| formula | space group | case | theory | remark | calculated VBM–CBM gap [eV] | observed |
|---|---|---|---|---|---|---|
| tetragonal BaSrZr2O6 | P4/mmm, tetragonal | at the lattice parameters of BaSrTi2O6 | revPBE | - | 3.46 | - |
| monoclinic Zn4S3Se | Pm, monoclinic | - | DFT-r2SCAN | - | 2.45 | - |
| magnesite (MgCO3) | R-3c, rhombohedral | - | HSE06@PBE | - | 7.09 | - |
| tetragonal AgAuF4 | I4/mcm, tetragonal | at the lattice parameters of NaAuF4 | DFT-PBE | - | 0.87 | - |
| hexagonal BiVC2 | P63mc, hexagonal | - | DFT-PBE | doubtful: the gap is so narrow that the bands may be crossed or inverted | 0.04 | - |
| MgSc2GeO6 | P21/c | at 15 GPa | DFT-HSE06 | - | 6.59 | - |
| cubic YScN2 | Fd-3m, cubic | - | DFT-PBEsol | - | 0.00 | - |
| tetragonal zircon BiVO4 | I41/amd | - | DFT (LDA) | - | 2.43 | - |
| cubic Ga4Sb3Bi | P-43m, cubic | (001) plane strained biaxially by +0.8% | DFT (LDA) | - | 0.00 | - |
| GaAlSb2 | R3m | - | DFT-PBEsol | doubtful: the gap is so narrow that the bands may be crossed or inverted | 0.11 | - |
| monoclinic MnPS3 | C2/m, monoclinic | - | rev-vdW-DF2 | - | 0.93 | band gap = 3.0 eV |
| monoclinic Ag3In3Bi2 | Pm, monoclinic | at 1.5 GPa | DFT (LDA) | - | 0.00 | - |